{"compound": "NiAg₈", "space_group": "I4/mmm", "method": "r²SCAN", "cell parameter a [Å]": 8.616, "cell parameter along the c axis [Å]": 4.004, "mass density [g/cm^3]": 10.30, "mean nearest-neighbour (NN) spacing [Å]": 2.809}
{"compound": "Mn₃B₄", "space_group": "Immm", "system": "at 16 GPa", "method": "GGA-PBEsol", "net spin moment [μB per atom]": 0.57}
{"compound": "sulfur", "space_group": "I4/mmm", "system": "at 1 GPa", "method": "rVV10", "volume [Å³ per atom]": 22.1, "observed": "S (Fddd) at ambient pressure: volume 25.78 Å³/atom (diffraction)"}
{"compound": "ZnCdSeTe", "space_group": "P3m1", "method": "mTASK", "calculated band gap [eV]": 2.24}
{"compound": "Hf₂Zr₂CrN₅", "space_group": "Immm", "system": "magnetic moments reversed on every other (110) plane", "method": "r²SCAN", "remark": "doubtful: this method may have relaxed the cell to another structure than the given one", "net spin moment [μB per atom]": 0.03}
{"compound": "NbCuAl", "space_group": "Imma", "method": "HSE", "Debye temperature from elastic wave velocities [K]": 518.5}
{"compound": "Pd₂NiSn₄", "space_group": "R3̄m", "method": "SevenNet-l3i5 (machine-learned potential)", "lowest q = 0 optical phonon frequency ν_opt (minus sign if imaginary) [cm-1]": 53.92}
{"compound": "Ni₈Li₃ZnGe₄", "space_group": "I4/mmm", "method": "MACE-MPA-0 (machine-learned potential)", "single-crystal elastic constant C11 [GPa]": 107.4, "single-crystal elastic constant C12 [GPa]": 117.4, "single-crystal elastic constant C13 [GPa]": 75.49, "single-crystal elastic constant C33 [GPa]": 121.3, "single-crystal elastic constant C44 [GPa]": 62.74}
{"compound": "HfMn3Ga8", "space_group": "P3m1", "method": "MS1", "net spin moment [μB per atom]": 0.95}
{"compound": "MoCr₄Zn", "space_group": "F4̄3m", "method": "r²SCAN", "volume [Å³ per atom]": 12.6}
{"compound": "YZnSn", "space_group": "P6₃/mmc", "system": "+1% equibiaxial strain in (0001)", "method": "r²SCAN", "volume [Å³ per atom]": 22.7}
{"compound": "PbSn4HgSe6", "space_group": "P2/m", "method": "HSE", "density of states within about 0.4 eV of the Fermi energy [states/eV per atom]": 0.139}
{"compound": "Nb₆C₅As", "space_group": "P3̄1m", "method": "LDA (VWN)", "density of states within about 0.4 eV of the Fermi energy [states/eV per atom]": 0.494}
{"compound": "Fe₂Ni₃Cu", "space_group": "P4/mmm", "system": "+1.5% equibiaxial strain in (110)", "method": "SevenNet-0 (machine-learned potential)", "strain energy [meV atom⁻¹]": 1.814, "mean in-plane normal stress in the tension-positive convention [GPa]": 1.616}
{"compound": "TiPt₂CoGe₂", "space_group": "P6̄m2", "method": "GGA-PBEsol", "density of states within about 0.2 eV of the Fermi energy [states/eV per atom]": 0.946, "spin polarization near EF [%]": -10.98, "largest local magnetic moment (spin contribution) [μB]": 0.518}
{"compound": "Al2Cu", "space_group": "I4/mmm", "method": "EAM (force field)", "K0 [GPa]": 178, "observed": "Al2Cu (I4/mcm): bulk modulus 117 GPa (powder, equation of state fit)"}